r2SCAN+D4 gives triclinic Al8FrLi3Sb4Te8 (No. 1) an elastic shear modulus of 20 GPa and a Young's modulus (Y) of 50 GPa.

r2SCAN+rVV10 gives antiperovskite Mg3AsN (Pm-3m) an elastic shear modulus of 82 GPa and a Young's modulus (Y) of 192 GPa.

In the lab, HfC (Fm-3m) shows a shear modulus of 195 GPa (room-temperature experiment of Brown et al. 1966) and a Young's modulus of 430 GPa. DFT-PBEsol gives rock-salt hafnium carbide (No. 225) an elastic shear modulus of 191 GPa and a Young's modulus (Y) of 456 GPa.

DFT-r2SCAN predicts that triclinic lithium pertechnetate (No. 2) has an elastic shear modulus of 17 GPa and a Young's modulus (Y) of 42 GPa.

DFT-r2SCAN predicts that La5Sn3 (P63/mcm) has an elastic shear modulus of 26 GPa and a Young's modulus (Y) of 67 GPa.

r2SCAN+rVV10 predicts that rhombohedral DyS2Tl (No. 166) has an elastic shear modulus of 31 GPa and a Young's modulus (Y) of 77 GPa.

Experiment gives CdTiO3 (perovskite, Pnma) a shear modulus of 98 GPa (isotropic aggregate value). r2SCAN+U predicts that ilmenite CdTiO3 (R-3) has an elastic shear modulus of 57 GPa and a Young's modulus (Y) of 153 GPa.

r2SCAN+rVV10 gives PbBiGaHf2Ti3O16 (P-1) an elastic shear modulus of 73 GPa and a Young's modulus (Y) of 192 GPa.

DFT-r2SCAN predicts that rhombohedral NSc3Zr (No. 166) has an elastic shear modulus of 53 GPa and a Young's modulus (Y) of 133 GPa.

DFT-r2SCAN predicts that CsFe6Co14As6 (P-3m1) has an elastic shear modulus of 49 GPa and a Young's modulus (Y) of 130 GPa.

DFT-r2SCAN gives orthorhombic AsGeMgSc (No. 63) an elastic shear modulus of 23.1 GPa and a Young's modulus (Y) of 62.1 GPa.

DFT-r2SCAN gives tetragonal BeMgO2 (No. 122) an elastic shear modulus of 76 GPa and a Young's modulus (Y) of 197 GPa.

DFT-r2SCAN predicts that CaCdFeGaO5 (P212121) has an elastic shear modulus of 59 GPa and a Young's modulus (Y) of 155 GPa.

r2SCAN+U gives rhombohedral Co2CuHO4 (No. 166) an elastic shear modulus of 76 GPa and a Young's modulus (Y) of 205 GPa.

DFT-r2SCAN predicts that TaPt2 (Pnma) has an elastic shear modulus of 91 GPa and a Young's modulus (Y) of 245 GPa.

DFT-r2SCAN predicts that triclinic CoO7Ti3 (No. 2) has an elastic shear modulus of 80 GPa and a Young's modulus (Y) of 211 GPa.